Calculated properties

Within HSEsol, Pb3Zr2TiO9 (space group Pm) (+2% biaxial strain in the (001) plane) is found to have a computed band-gap energy of 3.6 eV.
An ultrathin sheet of Mg1 O1 was studied in HSE06, where its computed band-gap energy equals 4.3 eV.
Within PBEsol+SOC, wurtzite AlN (space group P63mc) is found to have a computed band-gap energy of 4.1 eV. When it is measured, the band gap is 5.9 eV.
Within r²SCAN+D3(BJ), Au1 Cu2 In1 (space group F-43m, No. 216) (under 4 GPa) is found to have a computed band-gap energy of 0.0 eV.
Al1 Bi2 In1 (space group Pmmm, No. 47) (under +3.6% shear between [001] and [100]) was studied in PBE, where its computed band-gap energy equals 0.0 eV.
Within HSE06, S6 Sn1 Ti2 (space group P-3m1, No. 164) is found to have a computed band-gap energy of 0.8 eV.
Ge1 O6 Si2 (space group C222, No. 21) was studied in PBEsol, where its computed band-gap energy equals 4.5 eV.
Within r2SCAN, O4 Ta1 Y1 (space group P-4m2, No. 115) is found to have a computed band-gap energy of 2.8 eV. In experiments on O4 Ta1 Y1 (phase not stated), the optical gap is 5.1 eV (undoped, absorption and luminescence spectra).
Within HSE06, Ge1 Mg1 O6 Ti2 (space group R3, No. 146) is found to have a computed band-gap energy of 2.6 eV.
Within PBEsol, Fe3 N1 Ni1 (space group Pm-3m, No. 221) (fixed Fe3PdN cell) is found to have a computed band-gap energy of 0.0 eV.
Within HSE06, an ultrathin sheet of S4 Sn1 Zr1 (uniaxially strained in-plane by +2%, normal to a shortest lattice vector, remaining dimensions unchanged) is found to have a computed band-gap energy of 1.1 eV.
Within LAK, Co4 Ge1 Si3 (space group R3, No. 146) (ε = +2% along [11-20], all other strain components zero) is found to have a computed band-gap energy of 0.0 eV.
Within HSEsol, C1 Ge1 Si2 (space group P-6m2, No. 187) is found to have a computed band-gap energy of 0.0 eV.
Within HSE06, Hg1 Mg1 Se1 Te1 (space group P3m1, No. 156) is found to have a computed band-gap energy of 1.0 eV.
Ge2 S1 Se1 Sn2 Te2 (space group Pm, No. 6) (under biaxial strain of -3% in the (001) plane) was studied in rev-vdW-DF2, where its computed band-gap energy equals 0.0 eV.
Within PBEsol, Li1 Mg1 Mn3 O8 Zn1 (space group R3m, No. 160) (under biaxial strain of -2.25% in the (0001) plane) is found to have a computed band-gap energy of 0.0 eV.
Within PBE, I1 Ni2 P1 (space group Cm, No. 8) (under biaxial strain of +1.2% in the (001) plane) is found to have a computed band-gap energy of 0.0 eV.
O4 Sc1 Ta1 (space group Cmc21, No. 36) (under 5 GPa) was studied in PBE, where its computed band-gap energy equals 3.9 eV.
MgZn4O5 (space group C2/m) was studied in r²SCAN0, where its computed band-gap energy equals 4.4 eV. As measured, Zn0.8Mg0.2O (alloy, wurtzite, P63mc) has an optical gap of 3.75 eV (film, 300 K, nominal composition, Mg fraction 0.1725 by EDX, Tauc plot of absorption).
Se1 Zn1 (space group F-43m, No. 216) (fixed ZnS cell) was studied in GW (G0W0 from PBE), where its computed band-gap energy equals 3.2 eV. Experimentally, unstrained Se1 Zn1 (phase not stated) has a band gap of 2.8 eV (77 K).
Within HSE06, Mg1 Te4 Zn3 (space group Amm2, No. 38) is found to have a computed band-gap energy of 2.2 eV. In experiments on Mg1 Te4 Zn3 (alloy, F-43m), the band gap is 2.4 eV (UV-vis-NIR transmittance).
Within r2SCAN, Al2 P1 Sb1 (space group R3m, No. 160) (under 2 GPa) is found to have a computed band-gap energy of 0.7 eV.
Within HSE06@PBE, Al2 Ba1 O6 Sn1 (space group R32, No. 155) (under 7.5 GPa) is found to have a computed band-gap energy of 1.7 eV.
Within PBE+rVV10L, Mo1 S1 Se1 (space group P3m1, No. 156) (under biaxial strain of -1.5% in the (0001) plane) is found to have a computed band-gap energy of 0.6 eV. In experiments on Mo1 S1 Se1 (P3m1), the optical gap is 1.68 eV (film, 1 layer, photoluminescence).
Within HSE06, H2 La1 O4 Y1 (space group Pm, No. 6) is found to have a computed band-gap energy of 5.5 eV.
beta-GeBr4 was studied in HSE06@PBE, where its computed band-gap energy equals 4.2 eV.
Al3 Cu1 Pt1 (space group P3m1, No. 156) (under biaxial strain of +2% in the (0001) plane) was studied in PBE, where its computed band-gap energy equals 0.0 eV.
Within PBE, Cs2Pb2Cl3Br3 (space group P-4m2) is found to have a computed band-gap energy of 2.0 eV. As measured, CsPbBr1.5Cl1.5 (alloy, Pnma) has a band gap of 2.72 eV.
Al1 As2 Ga3 P2 (space group Pm, No. 6) (under biaxial strain of -1.6% in the (001) plane) was studied in PBE+D3, where its computed band-gap energy equals 1.1 eV.
rock salt YN was studied in r2SCAN, where its computed band-gap energy equals 0.6 eV. In experiments on it, the band gap is 1.5 eV.
half-Heusler HfNiSi (under 8 GPa) was studied in GW (G0W0 from PBE), where its computed band-gap energy equals 1.3 eV.
A sheet of HfSnSSe3 (-1.5% biaxial strain in its plane) was studied in r2SCAN (remark: doubtful: so small a gap may close between the k-points), where its computed band-gap energy equals 0.1 eV.